[DFT-r2SCAN] K2SnSe3 [P-1], (110) surface: surface energy γ = 0.14 J m-2
[DFT-r2SCAN] Ca2Zn3Ga [Cm]: magnetic moment = 0.00 μB per atom
[r2SCAN+rVV10] ScMo [P4/nmm]: density = 6.05 g/cc, energy relative to competing phases = 31 meV per atom, cohesive energy = 5.08 eV per atom, density of states at the Fermi level = 0.68 per eV per atom
[r2SCAN+U] Na4Ni5O10 [No. 2] (remark: the magnetic order is undecided): largest site-resolved magnetic moment = 1.66 μ_B, spontaneous magnetization = 0.00 T, magnetic energy difference ΔE = E_other − E_FM (lowest-energy other order) = -4 meV per magnetic atom
[r2SCAN, from the Fermi surface] MnCo6Al5 [No. 65]: average Drude plasma frequency = 2.92 eV
[DD-r2SCANH with spin-orbit coupling] KLiSe2O7 [No. 2]: theoretical energy gap = 7.91 eV
[DFT-r2SCAN] NbRhP [No. 62]: formation enthalpy = -0.97 eV per atom
[DFT-r2SCAN] Zn7Be8IrS16 [No. 1]: density = 3.76 g/cc, energy relative to competing phases = 131 meV per atom, cohesive energy = 3.90 eV per atom
[r2SCAN+rVV10] ThTaB4 [No. 65], NM calculation: density = 10.82 g/cc, cohesive energy = 7.33 eV per atom, density of states at the Fermi level = 0.211 per eV per atom
[a search for surface states (r2SCAN)] ZnBe2Te3 [Cc] (remark: may differ on a face or cut of like energy): theoretical intrusion of empty surface bands into the bulk gap = 0.23 eV, theoretical extent of occupied surface states into the band gap = 0.00 eV, theoretical total extent of surface states into the band gap = 0.23 eV
[r2SCAN+rVV10] Bi15AuGe16Te48 [No. 5]: formation enthalpy = -0.17 eV per atom
[r2SCAN+rVV10] ZrTa2C2 [No. 166], (0001) slab: surface energy γ = 3.31 J m-2
[r2SCAN+rVV10] Ca5Si2N6 [No. 15], (112) slab: surface energy γ = 1.40 J m-2
[DFT-r2SCAN] Ag2Cd3 [No. 12]: density = 9.60 g/cc, energy relative to competing phases = 20 meV per atom, cohesive energy = 1.83 eV per atom, density of states at the Fermi level = 0.23 per eV per atom
[DFT-r2SCAN] CoZr7O16 [No. 1]: density = 5.65 g/cc, energy relative to competing phases = 86 meV per atom, cohesive energy = 7.08 eV per atom
[DFT-r2SCAN] Sr6Al7O16 [I-43d], (110) surface: surface energy γ = 1.18 J m-2
[DFT-r2SCAN] Rb8Na16Sb7AsSe32 [I-42m], (100) surface: surface energy γ = 0.27 J m-2
[derived from HSE06, and from the study of doping limits (r2SCAN, against HSE06's band edges)] YAuO2 [No. 194]: Fermi energy range ΔE_F between the two doping limits = 2.45 eV
[r2SCAN+rVV10] Cu2MnSnTe4 [No. 121]: bulk modulus K = 51 GPa
[r2SCAN+rVV10] PbBi3S6 [No. 36], (130) slab: surface energy γ = 0.39 J m-2
[G₀W₀@r2SCAN] Bi2Te2S [No. 62]: theoretical G0W0 band gap = 1.00 eV; vs lab value: Bi2Te2S (R-3m): band gap = 0.22 eV (polycrystal, from the Seebeck coefficient against temperature)
[derived from HSE06, and from the study of doping limits (r2SCAN+rVV10, against HSE06's band edges)] BaEr2Te4 [No. 62]: Fermi energy range ΔE_F between the two doping limits = 2.90 eV
[r2SCAN+rVV10] ScZr2Sb [P42/mmc], (221) surface: surface energy γ = 1.53 J m-2
[DFT-r2SCAN] Ca24CrRu5O36 [No. 147]: theoretical energy gap = 0.00 eV